At the AM05 level, Au2HgGeTe4 in I-42m (under uniaxial strain of -1% in the [100] direction) shows a mean density of states in a window of roughly ±0.2 eV centred on E_F of 0.150 states/eV per atom.
At the DFT-PBEsol level, ZnAlNO in Pca21 shows a B_0 of 170 GPa.
At the SCAN+rVV10 level, OsGa3 in P4_2/mnm shows a calculated band gap of 0.90 eV.
According to DFT-r2SCAN, BaSr2CaSe4 in P2/m has a volumetric mass density of 4.442 g/cm³, a ⟨d_NN⟩ of 3.120 Å, an a of 7.710 Å, a lattice parameter b of 4.452 Å, a cell parameter along the c axis of 7.719 Å and a conventional unit-cell parameter β of 109.4 °.
At the DFT-HSE06 level, Cu2IrZn in P4/mmm shows a lowest zone-center optical phonon frequency (negative if imaginary) of 140.3 cm⁻¹.
At the DFT-PBEsol level, AlBNP in Pmm2 shows a cell volume per atom of 11.1 Å^3/atom.
According to DFT-r2SCAN, BaMg2Sb2 in I4/mmm has a cell volume per atom of 31.0 Å^3/atom. In experiments on BaMg2Sb2 (P-3m1), the volume is 31.92 Å³/atom (diffraction).
According to DFT-r2SCAN, Y2BiSbSe6 in Pm (remark: doubtful) has a relative permittivity ε_r (electronic contribution, averaged over directions) of 10.51 and a long-wavelength index of refraction (isotropic average) of 3.241.